Calculated properties

Calculations on Si7C (P-43m, No. 215) with MEAM (force field) yield a polycrystalline transverse sound velocity of 5.174 km s⁻¹ and a Debye temperature (elastic) of 657.3 K.

With r2SCAN, we obtain for a (001)-oriented surface of α-cristobalite-like CO2 (P4_12_12, No. 92) (5.6 Å film) (remark: doubtful: it includes the strain energy of another functional's geometry) a surface energy γ of -0.45 J m⁻².

Calculations on CuNiS2 (P3m1, No. 156) with PBEsol yield a V/N of 15.2 Å³/atom.

With r2SCAN, we obtain for Ni_Mn^{0} in B2 NiMn (32-atom cell) a N(E) within ~0.4 eV of EF of 0.488 states/eV per atom, a spin polarisation in the vicinity of the Fermi level of -29.94 %, a cell spin magnetic moment of 71.58 Bohr magnetons and a maximum local spin moment of 3.822 Bohr magnetons.

With PBEsol, we obtain for a (111) film of MgAg3 (about 9 Å thick) a calculated Eg of 0.00 eV.

With r²SCAN+D4, we obtain for a (11-20)-oriented surface of CuPt-type InGaAs2 (10.4 Å film) (remark: doubtful: it includes the strain energy of another functional's geometry) a surface energy γ of 0.69 J m⁻².

Calculations on the (100) surface of GaAl4As5 (Imm2) (8.1 Å film) with r2SCAN yield a valence band maximum below the vacuum level of 5.58 eV.

With HSE06@PBE, we obtain for a (010)-oriented surface of InGaAlAs3 (Imm2, No. 44) (8.3 Å film) a CBM depth below vacuum of 3.67 eV.

With PBEsol, we obtain for the (010) surface of HfSiO4 (Cmmm) (6.5 Å film) a surface energy γ of 1.10 J m⁻².

With PW91, we obtain for a neutral Mn-on-Ti antisite in Ti3MnO8 (P63mc) (24-atom cell, from the pure elements) (remark: doubtful: it includes the strain energy of another functional's geometry) a defect formation energy of 4.13 eV.

Calculations on In (I4/mmm) with PBEsol yield a V/N of 25.6 Å³/atom. As measured, it has a volume of 26.14 Å³/atom (diffraction).

Calculations on GaLuO3 (Cm) with PBEsol yield a conduction-band effective mass of 0.30 m_e.

Calculations on a (11-20)-oriented surface of LiCuClBr (P3m1, No. 156) (3.9 Å film) with PET-OMAD-S (machine-learned potential) yield a surface energy γ of 0.12 J m⁻².

With SevenNet-l3i5 (machine-learned potential), we obtain for Al3GaTe3Se (Immm) an E_form of -0.24 eV/atom.

Calculations on Si_Ge^{0} (next to 4 Si) in Ge3Si3C2 (R3m, No. 160) (32-atom cell, from the pure elements) with PET-OMat-S (machine-learned potential) yield a defect formation energy of -0.26 eV.

With rVV10, we obtain for a (010)-oriented surface of TiVSi4 (Amm2, No. 38) (3.5 Å film) (remark: doubtful: it includes the strain energy of another functional's geometry) a surface energy γ of 2.05 J m⁻².

Calculations on Zn3S2Se (Imm2, No. 44) with PBEsol yield a V/N of 20.2 Å³/atom.

Calculations on Va_Cu^{0} in chalcopyrite CuGaS2 (32-atom cell) with rSCAN yield a calculated gap between the highest occupied and lowest unoccupied levels of 0.000 eV.

Calculations on N substituting for C (site 2 of 2) in Zr3Ta3Al2C4 (P-3m1) (8.33% N) with r2SCAN yield a N(E) within ~0.4 eV of EF of 0.305 states/eV per atom.

Calculations on SnSiC2 (P-4m2) with LAK yield a V/N of 13.2 Å³/atom.

Calculations on Sn substituting for Y in AgAuY2O4 (P-6m2) (1 in 8) with PBEsol yield a unit-cell parameter a of 3.496 Å, a unit-cell edge length c of 12.15 Å, a ⟨d⟩ from the doped site to its 6 NNs of 2.198 Å and a change in cell volume per atom of -0.491 %.

Calculations on Y2Sc2AlInN6 (C2, No. 5) with PBEsol yield a conduction-band effective mass of 0.37 m_e.

With r2SCAN, we obtain for InGa2As3 (Cm, No. 8) an E_form of -0.42 eV/atom.

Calculations on AlGa3N4 (P-43m, No. 215) with r²SCAN+D3(BJ) yield a V/N of 11.1 Å³/atom.